First-principles data

| Compound | Space group | Case | Method | Cell volume per atom [Å^3/atom] | observed |
|---|---|---|---|---|---|
| La₃Y₃Zn₃Mg₂Al | Imm2 | - | HSEsol | 25.8 | - |
| TiGaSi | Cmcm | at 12 GPa | SCAN+rVV10 | 13.7 | - |
| yttrium scandium indium nitride YScInN₃ | Imm2 | -1% isotropic strain within the (001) plane | r2SCAN | 12.8 | - |
| LiCa₄P₃N₆ | Im3̄m | - | HSE06 | 14.9 | - |
| lithium rhodium fluoride LiRhF₄ | Cmmm | under uniaxial strain of +2.4% in the [010] direction | r2SCAN | 11.3 | - |
| titanium oxide Ti₆O | P3̄1m | under uniaxial strain of +1.2% in the [0001] direction | PET-OMat-S (machine-learned potential) | 15.5 | unstrained Ti6O (P-31m): volume = 15.43 Å³/atom (diffraction) |
| InCdBiBr2Cl4 | C2 | - | r2SCAN | 33.3 | - |
| wurtzite GaN | P63mc | +3% biaxial strain in the (11-20) plane | PBEsol | 11.9 | unstrained GaN (P63mc): volume = 11.52 Å³/atom (diffraction) |
| CaZrGeO₅ | C2/c | +0.8% isotropic strain within the (001) plane | r2SCAN | 13.5 | - |
| CsLiGeF₆ | P312 | +1.5% isotropic strain within the (0001) plane | HISS | 17.3 | - |
| InGa3AsSb3 | Cm | at 1.5 GPa | HSE06 | 22.7 | - |
| potassium lithium yttrium iodide K₂LiYI₆ | R3 | - | r2SCAN | 41.2 | - |